[GGA-PBEsol] Sn3SSe5 [P3m1], on the lattice of Pt3SSe5: computed VBM–CBM gap = 0.00 eV [expt.: unstrained Sn3SSe5 (alloy, P-3m1): optical gap 1.41 eV (300 K, piezoreflectance)]
[PET-OMAD-S+D3(BJ) (machine-learned potential)] ZrSnS4 [P2/m], -1% uniaxial strain along [001]: lowest optical phonon frequency at Γ (imaginary shown as negative) = 55.23 cm⁻¹
[PBE+D3(BJ)] orthorhombic InB3N4 [#44]: volume = 11.4 Å^3/atom
[rSCAN] layered hexagonal AlN [#194]: volume = 9.7 Å^3/atom [expt.: AlN (P63mc): volume 10.43 Å³/atom (diffraction)]
[LDA] monoclinic TaNbSe5 [#8]: reciprocal of the direction-averaged inverse hole effective mass = 1.115 m_0
[MACE-MPA-0 (machine-learned potential)] cubic NiSi2 [#225], uniaxial strain ∥ [001]: +1.2% (remark: without LO-TO splitting): top zone-centre optical mode = 272 cm⁻¹
[GGA-PBE] VFe2Al [Fm-3m], +2% biaxial strain in the (110) plane, other dimensions held: lowest optical phonon frequency at Γ (imaginary shown as negative) = 206.6 cm⁻¹
[LDA] Mn3RhN [Pm-3m], at 12 GPa: lowest optical phonon frequency at Γ (imaginary shown as negative) = -123.7 cm⁻¹
[r²SCAN+rVV10] tetragonal ordered CdS0.25Se0.25Te0.5 [#123]: density of states N(E) averaged over approximately EF ± 0.2 eV = 0.177 states/eV per atom
[GGA-PBE] Ti2Sn2MoSe10, 2D sheet: workfunction = 5.48 eV
[HSE] tetragonal SrSnTi2O6 [#123], under 4 GPa: computed direct gap Eg,dir = 2.645 eV
[r²SCAN] rhombohedral ordered YSc0.5Ga0.5N2 [#166]: lowest optical phonon frequency at Γ (imaginary shown as negative) = 69.91 cm⁻¹
[GGA-PBE] monoclinic Li2P3 [#12]: ΔHf = -0.35 eV per atom
[r²SCAN] hexagonal ordered Si0.5Ge0.5 [#187], -0.5% equibiaxial strain in (10-10): elastic strain energy = 0.754 meV/atom, direction-averaged in-plane stress σip (positive for tension) = -1.044 GPa
[PBE+D3(BJ)] litharge (PbO): bulk modulus = 30 GPa [expt.: bulk modulus 23.1 GPa (powder, high-pressure X-ray diffraction)]
[GGA-PBE] hexagonal YLaCl6 [#174], +3% biaxial strain in (0001), no Poisson relaxation: elastic strain energy = 8.703 meV/atom, direction-averaged in-plane stress σip (positive for tension) = 1.614 GPa
[LAK] cubic ordered Cs0.5Rb0.5AlCl3 [#216], lattice fixed to that of CsRbTl2Cl6: computed direct gap Eg,dir = 3.800 eV
[EAM (force field)] tetragonal Fe2Co3Ag3 [#99]: elastic stiffness constant C44 = 80.76 GPa, Poisson's ratio (Voigt–Reuss–Hill average) = 0.341, longitudinal wave speed cL in a polycrystal = 4.691 km/s, shear sound speed (polycrystalline) = 2.302 km/s, elastic-constant Debye temperature TD = 321.5 K
[GGA-PBEsol] layered LiNiO2 [#166], +3.6% equibiaxial strain in (0001): ε⊥ (normal to the (0001) plane) = -2.513 %
[SevenNet-l3i5 (machine-learned potential)] orthorhombic ordered AlP0.2As0.4Sb0.4 [#44]: lowest optical phonon frequency at Γ (imaginary shown as negative) = 60.34 cm⁻¹
[LDA] cubic La2RuAlO6 [#225] (remark: doubtful): volume = 11.1 Å^3/atom
[r²SCAN] orthorhombic GaAlAsBi [#25], uniaxial strain ∥ [001]: +2%: volume = 27.4 Å^3/atom
[GGA-PBE] monoclinic LiCuAg6O4 [#5], -1% equibiaxial strain in (010): a-axis length = 8.461 Å, c-axis lattice parameter = 5.786 Å
[GGA-PBE] wurtzite ZnO [P63mc], +1.8% shear strain between [0001] and [11-20] (remark: doubtful): average high-frequency dielectric constant = 5.747, directionally averaged long-wavelength refractive index = 2.397 [expt.: unstrained ZnO (P63mc): electronic permittivity 3.7 (optical frequencies); unstrained ZnO (zincite, P63mc): refractive index 2]
[GGA-PBE] cubic Cs2NaBiI6 [#225], +0.75% equibiaxial strain in (111): elastic strain energy = 0.240 meV/atom, direction-averaged in-plane stress σip (positive for tension) = 0.115 GPa
[r²SCAN] rhombohedral MgSiN2 [#160]: lowest optical phonon frequency at Γ (imaginary shown as negative) = 214.8 cm⁻¹
[MS2] rhombohedral ordered Cd0.2Hg0.2Zn0.6S [#160], +1.6% biaxial strain in (0001), no Poisson relaxation: computed VBM–CBM gap = 1.01 eV
[GGA-PBEsol] CuPt-ordered Ga0.5Al0.5As [#160]: Hill shear modulus = 37.98 GPa, VRH Young's modulus = 95.37 GPa, elastic stiffness constant C11 = 120.0 GPa, elastic stiffness constant C12 = 39.50 GPa, elastic stiffness constant C13 = 30.84 GPa
[PBE+U] perovskite NaMnF3: magnetization M = 0.00 Bohr magnetons per atom
[WC] rhombohedral ordered LiCd0.5Zn0.5F3 [#146], uniaxial strain ∥ [11-20]: +2.4%: volume = 11.2 Å^3/atom
[SevenNet-0 (machine-learned potential)] cubic NiMn2Se4 [#227], uniaxial strain ∥ [001]: +0.75%: volume = 18.0 Å^3/atom
[GGA-PBEsol] monoclinic ordered Hf0.5Zr0.5O2 [#7], under 16 GPa: volume = 10.4 Å^3/atom